Computed values

Q: What does DFT (PBE) give for MoCo in R-3m (-1.5% biaxial strain in the (0001) plane)?
A: The density of states within about 0.4 eV of the Fermi level is 1.103 states/eV per atom, the largest spin moment on one atom is 0.946 μB, the energy relative to the unstrained cell is 9.931 meV/atom and the mean in-plane stress, positive in tension is -8.318 GPa.

Q: What does DFT (LDA) give for CuMnSb in I-4m2, tetragonal?
A: The density of states within about 0.4 eV of the Fermi level is 0.453 states/eV per atom and the largest spin moment on one atom is 3.697 μB.
Experiment gives CuMnSb (F-43m) an ordered moment of 3.8 μB (single crystal, for Mn, single-crystal neutron diffraction at low temperature).

Task: estimate the DFT (PBE) result for PdAu4Cu3Sn4 in C2/m (+0.8% uniaxial strain along [010]).
Answer: density of states within about 0.4 eV of the Fermi level 0.351 states/eV per atom, energy relative to the unstrained cell 0.373 meV/atom and uniaxial stress, positive in tension 0.803 GPa

Q: What does DFT (PBEsol) give for Fe3Se4 in C2/m, monoclinic (in the ferromagnetic phase)?
A: The density of states within about 0.4 eV of the Fermi level is 0.891 states/eV per atom, the spin polarisation near the Fermi level is -20.52 % and the largest spin moment on one atom is 1.174 μB.
In the lab, Fe3Se4 (monoclinic, pseudo NiAs type, C2/m) shows an ordered moment of 2.27 μB (powder, for Fe, 4.2 K, Fe(2) site, 4(i), neutron diffraction).

Q: What does DFT (PBEsol) give for Ti4Ni4GeSi3 in Pm (+4.5% shear strain between [010] and [001])?
A: The density of states within about 0.4 eV of the Fermi level is 0.530 states/eV per atom, the energy relative to the unstrained cell is 9.545 meV/atom and the shear stress is 5.234 GPa.

Task: estimate the r2SCAN+SOC result for W2NbCrN4 in P3m1, trigonal.
Answer: density of states within about 0.4 eV of the Fermi level 0.467 states/eV per atom

Q: What does rSCAN give for ReMoO6 in P42_12, tetragonal?
A: The density of states within about 0.4 eV of the Fermi level is 0.163 states/eV per atom.

Q: What does DFT (PBE) give for NbTi3O8 in C2/m, monoclinic (uniaxial [100] strain of -2.4%) (remark: doubtful)?
A: The density of states within about 0.4 eV of the Fermi level is 0.357 states/eV per atom and the spin polarisation near the Fermi level is 24.61 %.

Q: What does DFT (PBEsol) give for Nb2MoN3 in P-6m2, hexagonal (uniaxial [1-100] strain of -3%)?
A: The density of states within about 0.4 eV of the Fermi level is 0.353 states/eV per atom, the energy relative to the unstrained cell is 15.32 meV/atom and the uniaxial stress, positive in tension is -16.12 GPa.

Q: What does rev-vdW-DF2 give for PdP6H12O4 in C2/m, monoclinic?
A: The density of states within about 0.4 eV of the Fermi level is 0.163 states/eV per atom.

Task: estimate the DFT (PBEsol) result for TiV3Co4Si4 in Pm, monoclinic (uniaxial [100] strain of -0.8%).
Answer: density of states within about 0.4 eV of the Fermi level 0.766 states/eV per atom, energy relative to the unstrained cell 0.655 meV/atom and uniaxial stress, positive in tension -2.062 GPa

Task: estimate the PBE+D3(BJ) result for Ba2HgSnH8 in P4mm.
Answer: density of states within about 0.4 eV of the Fermi level 0.096 states/eV per atom

Q: What does DFT (PBE) give for Hf2TiVSe8 in Pm?
A: The density of states within about 0.4 eV of the Fermi level is 0.365 states/eV per atom, the spin polarisation near the Fermi level is 70.08 % and the largest spin moment on one atom is 1.203 μB.

Q: What does DFT (PBE) give for Cu2FeSnSe4 in Fmm2, orthorhombic (under biaxial strain of -2.4% in the (100) plane, other dimensions fixed)?
A: The density of states within about 0.4 eV of the Fermi level is 0.396 states/eV per atom, the largest spin moment on one atom is 3.038 μB, the energy relative to the unstrained cell is 11.75 meV/atom and the mean in-plane stress, positive in tension is -3.436 GPa.

Task: estimate the DFT (PBE) result for HfVO4 in P-42_1m, tetragonal (-2% biaxial strain parallel to (001)).
Answer: density of states within about 0.4 eV of the Fermi level 0.350 states/eV per atom, spin polarisation near the Fermi level 97.84 % and largest spin moment on one atom 1.018 μB

Q: What does DFT (PBE) give for Tl2Cd2CuO6 in I4/mmm, tetragonal?
A: The density of states within about 0.4 eV of the Fermi level is 0.123 states/eV per atom.

Task: estimate the DFT (PBE) result for Ti5Nb2C3N4 in R3m.
Answer: density of states within about 0.4 eV of the Fermi level 0.350 states/eV per atom

Q: What does GFN1-xTB (tight binding) give for TaPt3S6Se2 in P2/m (+2% biaxial strain in the (100) plane, other dimensions held) (remark: doubtful: the average over energy may be far from the value at the Fermi level itself, and can even change the other way)?
A: The density of states within about 0.4 eV of the Fermi level is 0.345 states/eV per atom.

Task: estimate the DFT (LDA) result for Mo3ReS4Te4 in Pm, monoclinic (+2.4% biaxial strain parallel to (001)).
Answer: density of states within about 0.4 eV of the Fermi level 0.409 states/eV per atom

Q: What does DFT (r2SCAN) give for HfTiNbN3 in P-3m1 (+3% uniaxial strain along [0001], other dimensions held)?
A: The density of states within about 0.4 eV of the Fermi level is 0.402 states/eV per atom, the energy relative to the unstrained cell is 12.54 meV/atom and the uniaxial stress, positive in tension is 12.68 GPa.

Q: What does DFT (PBEsol) give for Te in C2/m?
A: The density of states within about 0.4 eV of the Fermi level is 0.536 states/eV per atom.

Q: What does AM05 give for Pb3SnRu2O9 in P4/mmm, tetragonal (+4.5% biaxial strain parallel to (001))?
A: The density of states within about 0.4 eV of the Fermi level is 0.528 states/eV per atom.

Task: estimate the DFT (r2SCAN) result for MoCrSb4 in P2/m, monoclinic.
Answer: density of states within about 0.4 eV of the Fermi level 0.377 states/eV per atom and largest spin moment on one atom 3.068 μB

Q: What does DFT (r2SCAN) give for Hf2ZrNbO8 in Pmm2, orthorhombic (uniaxial [100] strain of +2%) (remark: doubtful)?
A: The density of states within about 0.4 eV of the Fermi level is 0.254 states/eV per atom.

Task: estimate the SCAN result for TaNbC2 in P-6 (at 8 GPa).
Answer: density of states within about 0.4 eV of the Fermi level 0.500 states/eV per atom

Task: estimate the r2SCAN+D3(BJ) result for W3ReS4Se4 in P3m1, trigonal (+1% biaxial strain parallel to (0001)).
Answer: density of states within about 0.4 eV of the Fermi level 0.244 states/eV per atom, energy relative to the unstrained cell 1.957 meV/atom and mean in-plane stress, positive in tension 1.698 GPa

Q: What does DFT (PBE) give for W2MoN3 in P3m1 (+2% biaxial strain in the (0001) plane)?
A: The density of states within about 0.4 eV of the Fermi level is 0.729 states/eV per atom and the mean in-plane stress, positive in tension is 6.965 GPa.

Q: What does DFT (PBE) give for CaNi4O8 in R-3m, rhombohedral (remark: doubtful)?
A: The density of states within about 0.4 eV of the Fermi level is 0.495 states/eV per atom and the spin polarisation near the Fermi level is 35.64 %.

Q: What does DFT (PBE) give for Pb3Hf2NbO9 in P4/mmm, tetragonal (remark: doubtful)?
A: The density of states within about 0.4 eV of the Fermi level is 0.210 states/eV per atom.

Task: estimate the DFT (LDA) result for LiMo2O4 in Fd-3m, cubic.
Answer: density of states within about 0.4 eV of the Fermi level 0.474 states/eV per atom

Q: What does DFT (PBEsol) give for W3MoSi8 in C2/m, monoclinic?
A: The density of states within about 0.4 eV of the Fermi level is 0.124 states/eV per atom.

Task: estimate the DFT (r2SCAN) result for Ti2HfO5 in Cm, monoclinic (-1.2% biaxial strain parallel to (001)).
Answer: density of states within about 0.4 eV of the Fermi level 0.306 states/eV per atom, energy relative to the unstrained cell 3.952 meV/atom and mean in-plane stress, positive in tension -4.684 GPa